We ran LDA on W3HfSi5 (Cm) and found that its energy of formation is -0.31 eV/atom.

When LuGaPb (Imma) is calculated with MACE-MPA-0 (machine-learned potential), the lowest optical phonon at the zone centre (negative if imaginary) is -44.86 cm⁻¹.

We ran PBEsol on ordered ZnS0.5Se0.5 (R-3m) and found that its density is 5.896 g/cm³, its mean distance to the nearest neighbour is 2.554 Å, its lattice constant a is 3.625 Å, its lattice constant c is 35.90 Å and its mean distance from the Zn site to its 6 nearest neighbours is 2.573 Å.

When zirconium orthogermanate (ZrGeO4) (Cmmm) is calculated with PBE (remark: doubtful), the mean electronic relative permittivity is 4.968 and the long-wavelength refractive index (mean over directions) is 2.229.

When cubic calcium ruthenium trioxide (Pm-3m) is calculated with r2SCAN, the net moment is 0.41 μB/atom.

We ran GFN1-xTB (tight binding) on ordered Ge0.3125Si0.6875 (Pm) (-0.5% biaxial strain parallel to (001)) (remark: doubtful) and found that its mean electron mass is 0.33 m_e.

When BiMn2VO7 (Cm) (+2% biaxial strain parallel to (001)) is calculated with PBE, the longest distance from Mn to its first shell of neighbours is 2.134 Å and the strain normal to the (001) plane is -1.369 %.

When aluminium (Al) (Fm-3m) (initial structure: fcc) is calculated with LDA, the density of states within about 0.2 eV of the Fermi level is 0.402 states/eV per atom, the mean Fermi velocity is 14.34 10⁵ m/s, the shear modulus (Hill average) is 30.46 GPa, the Young's modulus (Hill average) is 81.61 GPa and the energy relative to the hcp structure is -31.82 meV/atom. In the lab, it shows a shear modulus of 26.2 GPa (fcc, 99.996 mass% purity) and a Young's modulus of 70 GPa (bulk).

When a 2D sheet of lead sulphide (PbS) (in the PbSe lattice) is calculated with r2SCAN, the calculated band gap is 2.18 eV.

We ran r2SCAN on cubic perovskite magnesium zirconium trioxide (remark: doubtful) and found that its hole mass (harmonic mean over directions) is 1.553 m_e.

We ran PET-OMat-S (machine-learned potential) on CaCu5-type SrCu5 (P6/mmm) (+3% biaxial strain in the (0001) plane) and found that its volume is 16.6 Å³/atom. Experimentally, unstrained SrCu5 (P6/mmm) has a volume of 16.21 Å³/atom (diffraction).

We ran PBE+D3(BJ) on SnMoS4 (Cm) and found that its energy of formation is -0.47 eV/atom.